Computed values

With GGA-PBEsol, we obtain for intermetallic Ti$_{3}$NbZn$_{2}$ (P4/mmm, no. 123) a bulk modulus B of 125 GPa. With HSE06+D3(BJ), we obtain for BiSbSe$_{2}$Te (P2$_{1}$/m, no. 11) (pressure: 2 GPa) a calculated band gap E$_{g}$ of 0.6 eV. Experimentally, BiSbSe2Te (tetradymite solid solution, R-3m) at ambient pressure has a band gap of 0.3 eV (77 K, scanning tunneling spectroscopy). Calculations on CaCs$_{2}$O$_{8}$S$_{2}$ (R$\bar{3}$m, no. 166) with MACE-MPA-0 (machine-learned potential) yield a Hill shear modulus of 8.37 GPa, a Young's modulus (Voigt–Reuss–Hill average) of 23.17 GPa, an elastic stiffness constant C$_{11}$ of 53.55 GPa, an elastic stiffness constant C$_{12}$ of 37.41 GPa, an elastic stiffness constant C$_{13}$ of 19.01 GPa and an elastic stiffness constant C$_{33}$ of 47.36 GPa. With PBEsol+DMFT, we obtain for tungsten molybdenum nitride (WMoN$_{2}$) (P3m1, no. 156) a largest local d moment surviving at long times in the paramagnet of 0.123 μB, a largest instantaneous d-shell magnetic moment of 1.750 μB and a quasiparticle mass renormalization of 1.070. With r²SCAN, we obtain for Ca2N2H (C2/c) (on the lattice of Ba2N2H) a lowest ω$_{opt}$(Γ) (< 0 if imaginary) of -191.3 cm⁻¹. Calculations on MoRhNi (P63/mmc) (on the lattice of TaRhNi) with GGA-PBEsol yield a lowest ω$_{opt}$(Γ) (< 0 if imaginary) of -71.24 cm⁻¹. Calculations on Rb₂Cs₂HFBr₂ (#10) with GGA-PBEsol yield a mean electronic dielectric constant ε$_{∞}$ of 2.716 and a direction-averaged n(0) of 1.648. With MACE-MPA-0 (machine-learned potential), we obtain for Lu$_{4}$N$_{2}$O$_{3}$ (C2/m, no. 12) a lowest ω$_{opt}$(Γ) (< 0 if imaginary) of 73.74 cm⁻¹. With PBEsol+SOC, we obtain for Rb4RhO4 (C2/m) a total magnetic moment per atom of 0.3 Bohr magnetons per atom. Calculations on silver manganese selenide (AgMnSe$_{2}$) (I$\bar{4}$2d, no. 122) with r²SCAN (remark: not the ground state) yield a ρ$_{calc}$ of 5.317 g/cm3, a nearest-neighbor distance averaged over all atoms of 2.502 Å, a lattice constant a of 5.754 Å, a c-axis length of 12.10 Å and an average Mn-site bond length (4 nearest neighbors) of 2.467 Å. Calculations on CdZn3Se3Te (P3m1) (+0.75% uniaxial strain along [11-20]) with GGA-PBEsol yield a lowest ω$_{opt}$(Γ) (< 0 if imaginary) of 26.71 cm⁻¹. With SOGGA, we obtain for KNa$_{2}$OPS$_{3}$ (Cm, no. 8) (remark: doubtful: it includes the strain energy of another functional's geometry) a heat of formation of -1.2 eV/atom. With TASK, we obtain for gold aluminum selenide (AuAlSe$_{2}$) (I$\bar{4}$2d, no. 122) a calculated direct band gap of 1.300 eV. With PET-MAD-S 1.6+D3(BJ) (machine-learned potential), we obtain for S$_{3}$SeSr$_{4}$ (Pm$\bar{3}$m, no. 221) a bulk modulus B of 52 GPa. Calculations on barium palladium germanide (BaPd$_{2}$Ge) (R$\bar{3}$m, no. 166) with r²SCAN yield a ρ$_{calc}$ of 7.476 g/cm3, a nearest-neighbor distance averaged over all atoms of 2.764 Å, a lattice constant a of 4.406 Å, a c-axis length of 16.76 Å and an average Ge-site bond length (6 nearest neighbors) of 2.591 Å. With r²SCAN, we obtain for Hf2ZnCd (P4/mmm) a calculated band gap E$_{g}$ of 0.0 eV.